Calculations on Ga3NPAs [#156] (+2.4% biaxial strain in the (11-20) plane) with PET-OMAD-S (machine-learned potential) yield a volume of 18.3 Å³/atom.

With PW91, we obtain for AuGa3 [#194] (remark: doubtful) a density of states within about 0.2 eV of the Fermi level of 0.336 states/eV per atom.

With GGA-PBE, we obtain for low quartz (silica) (-0.8% biaxial strain in the (0001) plane) an energy relative to the unstrained cell of 0.687 meV/atom and a mean in-plane stress, positive in tension of -0.657 GPa.

Calculations on a sheet of MgZnAsCl (+1% biaxial strain in its plane) with HSE06 hybrid DFT yield a computed band gap of 1.56 eV.

Calculations on B2 MgTl [#221] (-0.75% biaxial strain in the (001) plane) with GGA-PBEsol yield a lowest optical phonon at the zone centre (negative if imaginary) of 150.9 cm⁻¹.

With r2SCAN meta-GGA, we obtain for Pb2TiSnO6 [Pmm2] (remark: doubtful: it includes the strain energy of another functional's geometry) a formation energy of -2.13 eV/atom.

Calculations on ScBN2 [P-6m2] (on the lattice of AlBN2) with DFT-LDA yield a density of states within about 0.2 eV of the Fermi level of 0.438 states/eV per atom and a mean Fermi velocity of 2.500 10⁵ m/s.

Calculations on CsTlTiCl6 [#156] with GGA-PBEsol yield a bulk modulus of 10 GPa.

Calculations on beta-strontium disilicide (-2.4% uniaxial strain along [001]) with r2SCAN meta-GGA yield a lattice constant a of 4.476 Å, a lattice constant c of 13.49 Å, a density of 3.534 g/cm³, a mean distance to the nearest neighbour of 2.583 Å, a shortest distance from Si to its first shell of neighbours of 2.296 Å and a longest distance from Si to its first shell of neighbours of 2.483 Å. Experimentally, SrSi2 (α-ThSi2 type, I41/amd) has a = 4.438, c = 13.83 Å (high-pressure high-temperature synthesised form, X-ray diffraction) and a density of 3.51 g/cm³ (high-pressure high-temperature synthesised form, X-ray diffraction).

With GGA-PBE, we obtain for Mn3Fe2RuAs3 [#38] a volume of 13.7 Å³/atom.

With DFT-LDA, we obtain for TiTaN2 [#187] (at 2 GPa) a lattice constant a of 2.914 Å, a lattice constant c of 5.268 Å, a density of 11.01 g/cm³, a mean distance to the nearest neighbour of 2.130 Å, a shortest distance from Ta to its first shell of neighbours of 2.151 Å and a longest distance from Ta to its first shell of neighbours of 2.151 Å.

With MACE-MPA-0 (machine-learned potential), we obtain for InGaO3 [R-3] a volume of 11.5 Å³/atom. In experiments on InGaO3 (P63/mmc), the volume is 11.42 Å³/atom (diffraction).

With PET-OMat-S (machine-learned potential), we obtain for CrFe3 [#166] (remark: not the ground state) a shear modulus (Hill average) of 66.22 GPa, a Young's modulus (Hill average) of 162.5 GPa, an elastic constant C11 of 230.2 GPa, an elastic constant C12 of 65.41 GPa, an elastic constant C13 of 4.43 GPa and an elastic constant C33 of 283.4 GPa.

Calculations on Sr4HfCr3O12 [#65] with PBE+U yield a lattice constant a of 7.813 Å, a lattice constant b of 15.71 Å and a lattice constant c of 4.020 Å.

With PET-OMat-S (machine-learned potential), we obtain for ordered SnS1.75Se0.25 [#160] a shear modulus (Hill average) of 25.43 GPa, a Young's modulus (Hill average) of 62.12 GPa, an elastic constant C11 of 74.51 GPa, an elastic constant C12 of 19.22 GPa, an elastic constant C13 of 15.56 GPa and an elastic constant C33 of 84.89 GPa.

Calculations on Au [Fm-3m] with EAM (force field) yield a shear modulus (Hill average) of 27.53 GPa, a Young's modulus (Hill average) of 78.29 GPa, an elastic constant C11 of 186.5 GPa, an elastic constant C12 of 157.5 GPa and an elastic constant C44 of 42.20 GPa. In experiments on Au (Fm-3m), the shear modulus is 27 GPa (approximate value), the Young's modulus is 74.5 GPa (fcc), the C11 is 186 GPa (single crystal, 298 K, adiabatic), the C12 is 157 GPa (fcc, single crystal, 298 K) and the C44 is 41.5 GPa (fcc, single crystal, 298 K, adiabatic).